Computed values

crystal; symmetry; case; lab value; theory; remark; result
CoNi3Pt2; P3m1; -; -; HSE06; -; "density of states within about 0.2 eV of the Fermi level 0.344 states/eV per atom; spin polarisation near the Fermi level -19.18 %; largest spin moment on one atom 2.027 μB"
rhombohedral Al3In2N5; R3m, #160; -; -; r2SCAN; -; "lowest optical phonon at the zone centre (negative if imaginary) 63.53 cm⁻¹; mean lattice thermal conductivity at 300 K 72.35 W/(m K); lattice thermal conductivity across the c axis at 300 K 90.67 W/(m K); mean lattice thermal conductivity at 300 K with a single isotope of each element 72.91 W/(m K)"
rhombohedral Cd3Mg2SeTe4; R3m, #160; -; -; BLYP; doubtful: it includes the strain energy of another functional's geometry; energy of formation -0.8 eV/atom
Ta4AuIn3; P4/mmm; -; -; SevenNet-l3i5 (machine-learned potential); -; lowest optical phonon at the zone centre (negative if imaginary) 32.18 cm⁻¹
cubic LiCu; Pm-3m, #221; on the lattice of PdLi; -; HSE12s+SOC; -; calculated band gap 0.0 eV
orthorhombic NbTiN2; Pmm2, #25; -; -; PBEsol; -; bulk modulus 301 GPa
rhombohedral Ru3NbSi4; R3, #146; -; -; r2SCAN; -; lowest optical phonon at the zone centre (negative if imaginary) 148.9 cm⁻¹
monoclinic Al3GaN2P2; Pm, #6; -; -; LDA; -; volume 15 Å³/atom
tetragonal Sn2ZnCdAs4; I-4, #82; at 1.5 GPa; -; PBEsol; -; lowest optical phonon at the zone centre (negative if imaginary) 45.21 cm⁻¹
tetragonal Mg2Na2SbAs; P4mm, #99; 1 + 1 superlattice; -; r2SCAN; -; mean electron mass 0.22 m_e
orthorhombic ZnLa; Imma, #74; -; ZnLa (Pm-3m): formation enthalpy = -59.99 kJ/mol (powder, 298 K, solution calorimetry in liquid tin); PBEsol; -; energy of formation -0.3 eV/atom
InAg; P63/mmc; -; -; WC; -; calculated band gap 0.0 eV
Zr3Ti3MnCo2Pd3; Cmm2; -; -; AM05; doubtful: it includes the strain energy of another functional's geometry; energy of formation -0.5 eV/atom
Ir3Pb2Al; P4/mmm; on the lattice of Ir3Ga2Al; -; HSE06; -; density of states within about 0.2 eV of the Fermi level 0.612 states/eV per atom
trigonal Zn4Mg2S3Te3; P3m1, #156; -; -; SG4; -; bulk modulus 54 GPa
triclinic Zn4CdMgSe4STe; P1, #1; -; -; PET-OMAD-S+D3(BJ) (machine-learned potential); -; energy of formation -0.7 eV/atom
monoclinic Sb2SSeTe; P21/m, #11; +1% biaxial strain in the (010) plane; -; HSE06+D3(BJ); -; calculated band gap 0.3 eV
ZrV2CuN; P4/mmm; on the lattice of ZrTi2CuN; -; r2SCAN; -; lowest optical phonon at the zone centre (negative if imaginary) 85.66 cm⁻¹
tetragonal V8MoNb3; P-4m2, #115; -; -; r2SCAN; -; calculated band gap 0.0 eV
rhombohedral Ta3N2; R-3c, #167; -; -; PBEsol; -; "elastic constant C33 476.2 GPa; elastic constant C44 153.4 GPa; Poisson's ratio (Hill average) 0.301; longitudinal speed of sound in a polycrystal 5.732 km/s; transverse speed of sound in a polycrystal 3.059 km/s; elastic Debye temperature 443.1 K"
tetragonal AgCaSi3; I4mm, #107; -; -; MS0; doubtful: it includes the strain energy of another functional's geometry; energy of formation 0.0 eV/atom
rhombohedral Ba2NF; R-3m, #166; -; -; r2SCAN; -; bulk modulus 53 GPa
cubic MnRu2Nb; Fm-3m, #225; -; -; r2SCAN; -; "spin polarisation near the Fermi level 62.74 %; highest zone-centre vibration of the computed cell 255.3 cm⁻¹; largest spin moment on one atom 3.862 μB"
monoclinic BVO; C2/m, #12; on the lattice of InVO4; -; PBEsol; -; lowest optical phonon at the zone centre (negative if imaginary) -93.90 cm⁻¹
orthorhombic RbCsIBr; Imm2, #44; -; -; PBEsol; -; bulk modulus 11 GPa
tetragonal PbScMg2; P4/mmm, #123; -; -; HSE06; -; elastic Debye temperature 311.4 K
delta-Al3Ni2; -; -; -; HSE06; -; "density of states within about 0.4 eV of the Fermi level 0.212 states/eV per atom; highest zone-centre vibration of the computed cell 380.6 cm⁻¹"
tetragonal Pd2PtZr; P4/mmm, #123; -; -; r2SCAN; -; "resistivity from phonons at 300 K (in the basal plane) 13.52 μΩ cm; resistivity from phonons at 300 K (along c) 14.37 μΩ cm; electron-phonon coupling constant λ 0.093; electrons' mean free path at 300 K 54.84 nm"
tetragonal MgLi2GeTe4; I-4, #82; -1% biaxial strain in the (001) plane; -; CHGNet 0.3.0 (machine-learned potential); -; "energy relative to the unstrained cell 0.223 meV/atom; mean in-plane stress, positive in tension -0.108 GPa"
La2YLuO6; P21/c; -; -; WC; -; hole mass (harmonic mean over directions) 1.054 m_e
hexagonal Al2C; P63/mmc, #194; -; -; PBEsol+D3; -; volume 13 Å³/atom
chalcopyrite zinc silicon nitride; -; +2.4% biaxial strain in the (001) plane; -; r2SCAN; -; volume 10 Å³/atom